Simulation summary

1. Ca12Al14O33 (I-4): HSE06 computed band gap 3.17 eV [experiment: Ca12Al14O33 (I-43d): band gap = 6.5 eV (undoped insulator, to cage conduction band)]
2. ordered Zr0.25Ti0.75N (Cmmm), (010) slab: PBEsol surface energy 1.51 J/m2
3. D03 FeCo3, (110) slab: RPBE (remark: on (110), nearest to Co) barrier to splitting gaseous H2 in RPBE 0.10 eV
4. AsN (P213): r2SCAN+rVV10 formation energy 0.27 eV/atom
5. Ra3SrTi4O12 (I4mm), (310) slab: band alignment in G0W0 (on r2SCAN's bands) (remark: the crystal distorts in a learned potential) ionisation energy by G0W0 6.41 eV, electron affinity by G0W0 2.83 eV
6. MgSc2Te4 (Fd-3m): HSEsol magnetic moment 0.00 μB/atom
7. BaSrLuBiO6 (Pc): G0W0 with the Bethe-Salpeter equation (from r2SCAN) energy of the lowest direct exciton by G0W0 and the Bethe-Salpeter equation 3.51 eV, computed binding energy of the exciton that the optical gap counts 0.39 eV
8. hcp Cu, NM calculation: r2SCAN+rVV10 density 9.34 g/cm³, cohesive energy 4.12 eV/atom, states at Fermi level 0.311 per eV per atom [experiment: Cu (Fm-3m): density = 8960 kg/m³ (at STP), cohesive energy = 3.51 eV per atom (with the zero-point energy taken out)]
9. TaRu4Ga3 (I4/mmm): r2SCAN+rVV10 shear modulus 122 GPa, Young's modulus 315 GPa
10. Li2Ca6Tl (Fmmm): r²SCAN magnetic moment 0.00 μB/atom
11. Bi6TeO12 (R-3): r²SCAN magnetic moment 0.00 μB/atom
12. CaCu3Ru4O12 (Im-3): r²SCAN magnetic moment 0.25 μB/atom
13. In2GeS (I-42d), temperature: 300, doping: 20: scattering in proportion to the density of states in r2SCAN with spin-orbit coupling Seebeck coefficient with 10²⁰ holes per cm³ at 300 K, with scattering in proportion to the density of states 136 μV/K
14. Sc4Ir3Zn (I4/mmm), (104) surface: r²SCAN surface energy 1.81 J/m2
15. Nb2C (P-3m1): r2SCAN+rVV10 density 7.80 g/cm³, energy above competing phases 11 meV/atom, cohesive energy 7.68 eV/atom, states at Fermi level 0.28 per eV per atom [experiment: density = 7.85 g/cm³ (Mo2C type, x-ray); Nb2C (hexagonal, P63/mmc): cohesive energy = 8.1 eV per atom (atomization energy from thermochemical data at 298 K)]
16. BaLa3Te4 (Cmmm): PBEsol density 6.43 g/cm³, energy above competing phases 30 meV/atom, states at Fermi level 0.59 per eV per atom
17. Cu2MoO4 (P-1): r²SCAN formation energy -1.39 eV/atom
18. Ba4SbCl5 (Immm): the study of doping limits (r2SCAN, against HSE06's band edges) n-type doping limit below the conduction-band bottom -0.392 eV, p-type doping limit above the valence-band top 0.30 eV
19. Ta4N5 (I4/m): r2SCAN, for its lowest face surface energy 1.53 J/m², work function 2.92 eV
20. Y2Mo3Si4 (P21/c), (100) slab: r²SCAN work function 4.12 eV
21. Pd2P2O7 (C2/c), (001) slab: r²SCAN ionization potential 6.97 eV
22. La2MgNiO6 (R-3): r2SCAN+rVV10 density 6.72 g/cm³, energy above competing phases -54 meV/atom, cohesive energy 6.13 eV/atom
23. PtSe4 (P21/c): r2SCAN+rVV10 bulk modulus 38 GPa
24. RaErAuSe3 (Cmcm): r2SCAN+rVV10 formation energy -1.71 eV/atom
25. Ruddlesden-Popper Sr2ZrO4, (001) slab: the study of adsorption in HSE06+D4 (starting from r2SCAN's structures) adsorption energy of F by HSE06+D4 0.638 eV
26. RbYTe2 (P63/mmc): r2SCAN+rVV10 volume 36.9 Å³/atom
27. Cu2CdSnTe3Se (Cm): r2SCAN+rVV10 formation energy -0.28 eV/atom
28. ScAsTe (Pnma), (101) slab: r2SCAN+rVV10 semilocal electron affinity 3.99 eV, semilocal ionisation energy 4.33 eV
29. LaCu3 (Cmcm), (010) slab: the study of adsorption in HSE06 (starting from r2SCAN's structures) adsorption energy of H by HSE06 -0.606 eV
30. ZrMnFe (Cmcm): r²SCAN formation energy -0.12 eV/atom
31. Sc2PdAl8 (P4/mmm): r²SCAN volume 17.1 Å³/atom
32. Ba3In2O6 (I4/mmm): r2SCAN+rVV10 magnetic moment 0.00 μB/atom